Within LDA, GaGe2Sb (space group I-42d) is found to have an average volume per atom of 25.1 Å³/atom.
AgTeS (space group P1, #1) was studied in PET-OMat-S (machine-learned potential), where its average volume per atom equals 27.4 Å³/atom.
Within HSE06, Ag5Al (space group P4/mmm) (+0.75% uniaxial strain along [100]) is found to have an average volume per atom of 17.3 Å³/atom.
Li2BaSnO4 (space group I-42m) was studied in PBEsol, where its average volume per atom equals 13.8 Å³/atom.
Within PET-MAD-S 1.6 (machine-learned potential), Zn2Mg2SeTe3 (space group R3m) is found to have an average volume per atom of 29.2 Å³/atom.
Ba2IrZnO6 (space group Fm-3m) (at 3 GPa) was studied in MS-B86bl (remark: not the ground state), where its average volume per atom equals 13.3 Å³/atom.
Experiment gives AgTaO3 (R3c) a volume of 12.10 Å³/atom (diffraction). AgTaO3 (space group Pm-3m) was studied in SOGGA, where its average volume per atom equals 12.3 Å³/atom.
Zr6C2O (space group P-31m, #162) was studied in MACE-MPA-0 (machine-learned potential), where its average volume per atom equals 16.8 Å³/atom.